Calculations on the (010) surface of HfZrTiN3 (Imm2, no. 44) (thickness t = 4.5 Å) with GGA-PBE yield a work function of 2.6 eV. Calculations on Ba substituting for Sr in rock-salt SrTe (Fm-3m) (1 in 16) with GGA-PBEsol yield a substitution energy of 0.0 eV. Calculations on InLiO (P4/mmm, no. 123) with GGA-PBE yield a density of states within about 0.4 eV of the Fermi level of 0.170 states/eV per atom. With GGA-PBEsol, we obtain for the (11-20) surface of ordered InP0.5As0.5 (P3m1, no. 156) (thickness t = 8.4 Å) a mean distance to the nearest neighbour of 2.543 Å, a distance between the film's outermost nuclei of 7.007 Å and a shortest distance between two atoms of 2.496 Å. With GGA-PBE, we obtain for the (100) surface of InAl2PAs2 (Imm2, no. 44) (thickness t = 8.2 Å) a mean distance to the nearest neighbour of 2.449 Å, a distance between the film's outermost nuclei of 6.725 Å and a shortest distance between two atoms of 2.350 Å. Calculations on Li3P (P6/mmm, no. 191) with GGA-PBEsol yield a volume of 19 Å³ per atom. In the lab, Li3P (P63/mmc) shows a volume of 14.63 Å³/atom (167 K, diffraction). Calculations on the point defect Cd(In) (site 2 of 4) in ordered In0.8Al0.2P0.4As0.6 (R3m, no. 160) (8.33% Cd substitution) with r2SCAN meta-GGA yield a calculated widest gap near the Fermi level of 0.667 eV and a calculated gap between filled and empty levels of 0.000 eV. Calculations on ordered Si1.5Ge0.5C (Cc, no. 9) with HSEsol (remark: doubtful: the step to a band edge, which was taken from another method's bands, may not hold here) yield a calculated band gap of 0.7 eV. Calculations on the (110) surface of ordered In0.5Al0.5N (I-42d, no. 122) (thickness t = 5.0 Å) with GGA-PBEsol yield an electron affinity of 4.4 eV. With GGA-PBE, we obtain for K5Cl3Br2 (Immm) a mean electron mass of 0.42 electron masses. Calculations on the (100) surface of LaSi2NbO8 (I-4m2) (6.9 Å film) with HSE06@PBE yield an ionization potential of 8.3 eV. With PBE+D3(BJ), we obtain for the (11-20) surface of ordered In0.4Al0.6P0.4As0.6 (R3m, no. 160) (thickness t = 8.2 Å) (remark: doubtful: it includes the strain energy of another functional's geometry) a surface energy of 0.8 J/m².